Simulation summary

| compound | symmetry | system | measured | theory | result |
|---|---|---|---|---|---|
| In2GaAlP4 | R3m | - | - | DFT-r2SCAN | conduction-band effective mass 0.14 m₀ |
| Co2Ru3 | I4/mmm | - | - | HSEsol | calculated energy gap 0.00 eV |
| NiCoNb | Cmcm | - | - | MACE-MPA-0 (machine-learned potential) | E_form -0.19 eV atom⁻¹ |
| Au2RbPSe4 | I222 | +2.25% equibiaxial strain in (001) | - | MVS | conduction-band effective mass 0.93 m₀ |
| CuGdOSe | P4/nmm | - | - | r2SCANh | total magnetic moment per atom 1.75 μB per atom |
| Ni2Pd2Si | Cmmm | - | - | DFT-r2SCAN | atomic volume 13.3 Å³/atom |
| AgBiSe2 | P-42_1m | - | AgBiSe2 (alloy, Fm-3m): longitudinal speed of sound 2.889 km/s (ultrasonic measurement), transverse speed of sound 1.459 km/s (ultrasonic measurement) | DFT-r2SCAN | elastic stiffness c33 35.67 GPa; elastic stiffness c44 20.13 GPa; Poisson's ratio (Voigt–Reuss–Hill average) 0.320; speed of sound (longitudinal, polycrystalline) 2.967 km/s; polycrystalline transverse sound velocity 1.527 km/s; θD from the mean sound velocity 169.7 K |
| AlCrF6 | Fm-3m | fixed MoAlF6 cell | - | DFT (LDA) | total magnetic moment per atom 0.38 μB per atom |
| Al2Ni8P | Immm | - | - | PET-OMat-S (machine-learned potential) | atomic volume 11.5 Å³/atom |
| IrSr3 | P6_322 | - | - | DFT-PBEsol | lowest Γ-point phonon frequency excluding acoustic modes (imaginary reported as negative) 52.94 cm⁻¹ |
| Fe2MoB4 | Immm | -2% equibiaxial strain in (001) | - | DFT-PBEsol | calculated energy gap 0.00 eV |
| VCu3Se4 | P-43m | relaxed from Cmm2 | a = 5.569 Å (sulvanite type) | DFT-r2SCAN | calculated density 5.313 g/cm³; average nearest-neighbor distance 2.366 Å; lattice constant a 5.585 Å; shortest interatomic distance involving Cu 2.396 Å |